PBEsol run on NiAs-type ScTe [P63/mmc], +3% biaxial strain in the (0001) plane, other dimensions held (remark: doubtful) finished: mean carrier speed at the Fermi energy = 3.289 10⁵ m/s
PW91 run on L12 Al₃Lu [Pm-3m] (remark: doubtful) finished: mean carrier speed at the Fermi energy = 6.966 10⁵ m/s
PBEsol run on Pt₃V [Pm-3m], with the lattice vectors of FePt₃ finished: mean carrier speed at the Fermi energy = 2.697 10⁵ m/s, spin polarisation of the electronic states near the Fermi level = 72.97 %, largest single-site spin moment (m_max) = 1.369 μB, polarization-averaged intraband plasma energy = 4.586 eV, directionally averaged resistivity–mean free path product = 8.525 10⁻¹⁶ Ω m² [observed: unstrained Pt3V (phase not stated): ordered moment 1 μB (for V, 1.7 K, atomically ordered)]
PBEsol run on AlNi [R-3m] (remark: doubtful) finished: mean carrier speed at the Fermi energy = 6.316 10⁵ m/s
r2SCAN run on ordered Hf₀.₅Ti₀.₅Si [Cmmm], pressurized to 10 GPa (remark: doubtful) finished: mean carrier speed at the Fermi energy = 4.678 10⁵ m/s
vdW-DF run on MnTe [P6₃/mmc], pressurized to 2 GPa finished: mean carrier speed at the Fermi energy = 3.175 10⁵ m/s, largest single-site spin moment (m_max) = 3.871 μB [observed: MnTe (NiAs type, P63/mmc) at ambient pressure: ordered moment 5 μB (for Mn)]
PBEsol run on NbTaC [P3m1], (11-20) in-plane biaxial strain of +1.5% (remark: doubtful) finished: mean carrier speed at the Fermi energy = 2.766 10⁵ m/s
PBE+D3(BJ) run on MgBe [P-6m2], pressurized to 8 GPa (remark: doubtful) finished: mean carrier speed at the Fermi energy = 8.724 10⁵ m/s
r2SCAN run on ordered Zr₀.₅Ti₀.₅Si [Cmmm] (remark: doubtful) finished: mean carrier speed at the Fermi energy = 3.862 10⁵ m/s
RPBE run on Au [Im-3m] finished: mean carrier speed at the Fermi energy = 13.86 10⁵ m/s, energy relative to fcc = 6.47 meV per atom
SCAN run on LaZrBr2 [R3m] finished: mean carrier speed at the Fermi energy = 1.023 10⁵ m/s
PBE run on hcp Ag [P63/mmc], started as hcp (remark: doubtful) finished: mean carrier speed at the Fermi energy = 12.96 10⁵ m/s
PBE run on AgNi [R-3m], +1.5% uniaxial strain parallel to [0001] finished: mean carrier speed at the Fermi energy = 3.137 10⁵ m/s, ΔE vs. the undeformed cell = 1.840 meV per atom, applied uniaxial stress (σ > 0 for tension) = 2.632 GPa
PW91 run on Heusler Co₂FeSi, (001) in-plane biaxial strain of +0.5% finished: mean carrier speed at the Fermi energy = 2.440 10⁵ m/s, largest single-site spin moment (m_max) = 2.644 μB [observed: unstrained Co2FeSi (L2_1 full Heusler, Fm-3m): ordered moment 2.6 μB (for Fe, 300 K, XMCD at L2)]
PW91 run on Sb [Pm-3m] finished: mean carrier speed at the Fermi energy = 15.57 10⁵ m/s
vdW-DF-cx run on HfTe₂ [P-3m1] (remark: doubtful) finished: mean carrier speed at the Fermi energy = 5.070 10⁵ m/s